DFT-r2SCAN run on ScMg2 in P6/mmm finished: reflectivity (450 nm) = 47 %, reflectivity (550 nm) = 65 %, reflectivity (633 nm) = 66 %, reflectivity (650 nm) = 66 %
DFT-r2SCAN run on RuSiP₃O₁₁ in R3̄c finished: total magnetic moment per atom = 0.00 μ_B/atom
DFT-r2SCAN run on CrFe7Al4 in P-3m1 finished: closest Fe–Fe contact distance = 2.41 angstrom, closest Fe–Al contact distance = 2.46 angstrom, closest Cr–Fe contact distance = 2.51 angstrom
r2SCAN+U run on Tl₂Fe(SO₄)₂·6H₂O in P2₁/c finished: Vzz(Tl) = -3.68 ×10²¹ V/m², EFG asymmetry parameter η at the Tl site = 0.57, Vzz(Fe) = 17.6 ×10²¹ V/m², EFG asymmetry parameter η at the Fe site = 0.26, Vzz(S) = -0.77 ×10²¹ V/m², EFG asymmetry parameter η at the S site = 0.59
r2SCAN+U run on CsCuNiF₅ in Imma finished: average Bader charge of Cs = 0.94 e, average Bader charge of Cu = 1.33 e, average Bader charge of Ni = 1.51 e, average Bader charge of F = -0.76 e
r2SCAN+rVV10 run on C₁₁H₁₂N₄ in P1̄ finished: m*_DOS (electrons) = 4.3 m_e, effective density of states for electrons at T = 300 K = 2.2e+20 per cm³, E_CB2 − E_CB1 = 0.08 eV, effective mass of holes = 3.7 m_e, m*_DOS,h = 5.6 m_e, effective DOS Nv (T = 300 K) = 3.3e+20 per cm³
DFT-r2SCAN run on Li₃AlAs₂ in Ibam finished: C11 = 54.4 GPa, C12 = 17.2 GPa, C13 = 30.7 GPa, C22 = 83.4 GPa, C23 = 15.8 GPa, C33 = 58.5 GPa
r2SCAN+rVV10 run on C4H12N4O6 in C2/c finished: cell volume per atom = 8.3 A^3/atom [experiment: volume 8.91 Å³/atom (273 K, diffraction)]
DFT-r2SCAN run on Bi₂ZrF₁₁ in Ibam finished: interband imaginary permittivity ε″ at 0.5 eV = 1.5, interband imaginary permittivity ε″ at 0.75 eV = 3.1, interband imaginary permittivity ε″ at 1 eV = 4.7, interband imaginary permittivity ε″ at 1.25 eV = 2.0, interband imaginary permittivity ε″ at 1.5 eV = 0.43, interband imaginary permittivity ε″ at 2 eV = 0.65
DFT-HSE06 run on Sr₂GeBr₆ in P2₁/c finished: theoretical band gap = 4.03 eV
DFT-r2SCAN run on U₃Fe₂Ge₇ in Cmmm finished: on-site magnetic moment m_Fe = -1.62 μB
r2SCAN+U run on FeV₃Sb₂(PO₄)₆ in P1 finished: hull distance = 50 meV/atom, ρ = 3.59 g/cm3, E_form (SOC) = -2.308 eV/atom
r2SCAN+rVV10 run on Fr₄HgSb₂ in R3̄m finished: m*_DOS (electrons) = 0.23 m_e, effective density of states for electrons at T = 300 K = 2.8e+18 per cm³, E_CB2 − E_CB1 = 1.03 eV, effective mass of holes = 1.1 m_e, m*_DOS,h = 2.2 m_e, effective DOS Nv (T = 300 K) = 8.5e+19 per cm³
DFT-HSE06 run on Ba₂GeO₄ in P2₁/c finished: theoretical Eg^dir = 5.90 eV, bandgap calculated with spin–orbit coupling (SOC) = 5.83 eV
DFT-r2SCAN run on RuCu₅Zn₆ in Immm finished: plasma energy = 5.20 eV, rms electron group velocity at EF = 6.47 ×10⁵ m/s, ρ·λ = 12.5 ×10⁻¹⁶ Ω m², lowest Drude plasma frequency = 3.92 eV, largest principal value of ωp = 6.31 eV, ρ0λ along the best axis = 8.91 ×10⁻¹⁶ Ω m²
r2SCAN shifted to the HSE06 gap run on Ca₂ZrTiSi₂O₁₀ in P1̄ finished: refractive index n at 44° from [010] (λ = 589 nm) = 1.84, n (λ = 589 nm, E at 23° to a) = 1.86, refractive index at 17° from [001] at a wavelength of 589 nm = 1.98